crystal  symmetry  functional  axial thermal expansivity (1/c)(dc/dT) at 300 K from an ML potential [ppm/K]  measured
In2GeTe  I-42d, tetragonal  a learned potential, quasi-harmonic to first order, on a structure that the potential relaxed and DFT didn't  5.5  -
Hf3Ba4O10  I4/mmm, tetragonal  a learned potential, quasi-harmonic to first order, on a structure that the potential relaxed and DFT didn't  8.5  -
ilmenite-type MgGeO3  -  a learned potential, quasi-harmonic to first order, on a structure that the potential relaxed and DFT didn't  8.5  linear thermal expansion coefficient = 7.77 10⁻⁶/K (333 K, X-ray powder diffraction)
ZnAlPS  R3m  a learned potential, quasi-harmonic to first order, on a structure that the potential relaxed and DFT didn't  5.1  -
sulvanite-type NbCu3S4  -  a learned potential, quasi-harmonic to first order, on a structure that the potential relaxed and DFT didn't  13.1  -
Ti2ZnMgO6  R3, rhombohedral  a learned potential, quasi-harmonic to first order, on a structure that the potential relaxed and DFT didn't  11.1  -
ZrHf3N4  Pm-3m, cubic  a learned potential, quasi-harmonic to first order, on a structure that the potential relaxed and DFT didn't  6.1  -
orthorhombic ZrCaO3  -  a learned potential, quasi-harmonic to first order, on a structure that the potential relaxed and DFT didn't  11.8  linear thermal expansion coefficient = 15.1 10⁻⁶/K (along c, 298 to 1675 K, high-temperature X-ray diffraction)
Ga3CuP2Se2  P-4m2, tetragonal  a learned potential, quasi-harmonic to first order, on a structure that the potential relaxed and DFT didn't  8.9  -